Within HSE, Ba3SnS4 [Pmm2] is found to have a calculated smallest direct gap of 1.415 eV, a shear modulus (Hill average) of 19.02 GPa, a Young's modulus (Hill average) of 49.35 GPa, a Poisson's ratio (Hill average) of 0.297, a longitudinal speed of sound in a polycrystal of 3.883 km/s and a transverse speed of sound in a polycrystal of 2.086 km/s.
Ba3SrHf4O12 [Amm2] ((001) in-plane biaxial strain of +1.2%) was studied in r²SCAN (remark: without LO-TO splitting), where its highest zone-center phonon equals 811 cm⁻¹.
alpha-Mg3Sb2 was studied in HSE, where its calculated band gap equals 0.5 eV. In experiments on it, the band gap is 0.82 eV (0 K).
SrGaAlS4 [P4/nbm] was studied in Hartree-Fock, where its elastic constant C33 equals 121.8 GPa, its elastic constant C44 equals 19.02 GPa, its Poisson's ratio (Hill average) equals 0.242, its longitudinal speed of sound in a polycrystal equals 4.641 km/s, its transverse speed of sound in a polycrystal equals 2.706 km/s and its elastic Debye temperature equals 300.4 K.
Tl2Ga2Se3Te [R3m] (+2.4% biaxial strain in the (0001) plane) was studied in r2SCAN+D3(BJ)-ATM, where its volume equals 30 Å³ per atom.
SnGe2STe2 [P3m1] (at p = 1 GPa) was studied in r²SCAN, where its volume equals 26 Å³ per atom.
Nb2CN [Imm2] was studied in rev-vdW-DF2, where its density of states within about 0.4 eV of the Fermi level equals 0.493 states/eV per atom.
Rb2H2S [I4/mmm] was studied in LDA, where its calculated band gap equals 2.9 eV.
Within GGA-PBEsol, full-Heusler Co2FeSi (-2.4% [001] uniaxial strain) is found to have a magnetic moment of 1.3 μB per atom. When unstrained Co2FeSi (full Heusler, Fm-3m) is measured, the saturation moment per atom is 1.48 μB.
CuAu-ordered CuAlSe2 [P-4m2] (-0.8% [110] uniaxial strain) was studied in HSE06+D3, where its lowest optical phonon at the zone centre (negative if imaginary) equals 64.11 cm⁻¹.
VMn3 [Pm-3m] was studied in WC, where its lowest optical phonon at the zone centre (negative if imaginary) equals 155.6 cm⁻¹.
Within PBEsol+SOC, Fe3Sn2Pb [P-6m2] is found to have a magnetic moment of 1.1 μB per atom.
Zr2NbAuN [P4/mmm] was studied in GGA-PBEsol, where its elastic constant C33 equals 417.6 GPa, its elastic constant C44 equals 56.06 GPa, its Poisson's ratio (Hill average) equals 0.318, its longitudinal speed of sound in a polycrystal equals 5.478 km/s, its transverse speed of sound in a polycrystal equals 2.832 km/s and its elastic Debye temperature equals 371.4 K.
Within EAM (force field), TiTaWMo [Cmm2] is found to have a bulk modulus of 201 GPa.
YAuAgAl [F-43m] (in the YAuAgIn lattice) was studied in WC, where its density of states within about 0.2 eV of the Fermi level equals 0.411 states/eV per atom and its mean Fermi velocity equals 6.825 10⁵ m/s.
γ-GaSe [R3m] (+2% [1-100] uniaxial strain) was studied in DD-r2SCANH, where its calculated band gap equals 2.0 eV. Experimentally, unstrained GaSe (R3m) has a band gap of 2.1 eV (Photoluminescence).